Within SCAN, TaNbAsP (Imm2) (-1.2% biaxial strain in the (010) plane) is found to have a DOS near EF (about ±0.2 eV) of 0.149 states/eV per atom, a strain energy of 4.265 meV atom⁻¹ and a direction-averaged in-plane stress σip (positive for tension) of -3.515 GPa.
Mo was studied in DFT (PBEsol), where its DOS near EF (about ±0.2 eV) equals 0.626 states/eV per atom, its average Fermi velocity equals 7.923 10⁵ m/s, its Hill-averaged shear modulus GH equals 125.1 GPa, its E_Hill equals 326.4 GPa, its elastic modulus C11 equals 488.0 GPa and its elastic modulus C12 equals 173.1 GPa. When it is measured, the shear modulus is 125.6 GPa, the Young's modulus is 329 GPa (fibre), the C11 is 440.8 GPa (bcc, single crystal, 298 K) and the C12 is 176 GPa (bcc, single crystal, 298 K).
HfZrC₂ (hafnium zirconium carbide) (P4/mmm) (-1.5% uniaxial deformation along [100]) was studied in DFT (PBE), where its DOS near EF (about ±0.2 eV) equals 0.137 states/eV per atom, its strain energy equals 3.786 meV atom⁻¹ and its uniaxial tensile stress (negative in compression) equals -6.342 GPa.
CrNiAs (chromium nickel arsenide) (P6̄2m) ([112̄0], [11̄00] shear strain component = +4.5%) was studied in DFT (PBE), where its DOS near EF (about ±0.2 eV) equals 0.520 states/eV per atom, its spin polarization near EF equals 46.57 % and its largest on-site spin moment equals 2.628 μ_B. In experiments on unstrained CrNiAs (P-62m), the ordered moment is 1.25 μB (powder, for Cr, neutron diffraction).
Within SCAN, PbLaFeTiO6 (F-43m) (remark: doubtful: the run may have ended in a false, metastable or unconverged electronic or spin state) is found to have a DOS near EF (about ±0.2 eV) of 0.655 states/eV per atom, a spin polarization near EF of -43.27 % and a largest on-site spin moment of 2.008 μ_B.
Within vdW-DF-cx, the Ni-Cu-Sn compound Ni₂CuSn (Pmm2) (in the Ag₂CuSn lattice) is found to have a DOS near EF (about ±0.2 eV) of 0.980 states/eV per atom.
Within DFT (PBE), the Zr-Ag-In compound Zr₂AgIn (P4mm) is found to have a DOS near EF (about ±0.2 eV) of 0.831 states/eV per atom and an average Fermi velocity of 3.487 10⁵ m/s.
Within PBE+SOC, TiNbC (titanium niobium carbide) (P3m1) is found to have a DOS near EF (about ±0.2 eV) of 1.017 states/eV per atom and an average Fermi velocity of 2.498 10⁵ m/s.
double perovskite WCoBa₂O₆ (under biaxial strain of +0.75% in the (001) plane) was studied in r2SCAN+rVV10 (remark: doubtful: the cells may be in different spin or electronic states, so their differences needn't come from the stated change), where its DOS near EF (about ±0.2 eV) equals 0.301 states/eV per atom.
HfTi3Si4 (Pm) (+3% biaxial strain in the (001) plane, other dimensions held) was studied in TPSS, where its DOS near EF (about ±0.2 eV) equals 0.318 states/eV per atom.
Within DFT (PBE), L12 Al₃Sc is found to have a DOS near EF (about ±0.2 eV) of 0.327 states/eV per atom, an average Fermi velocity of 7.185 10⁵ m/s, a direction-averaged Drude plasma frequency of 5.695 eV and a (ρλ)_avg over directions of 13.32 10⁻¹⁶ Ω m².
Within optB88-vdW, Pt4Pd2Ge3 (Amm2) (on the lattice of Pt4Ni2Ge3) is found to have a DOS near EF (about ±0.2 eV) of 0.255 states/eV per atom.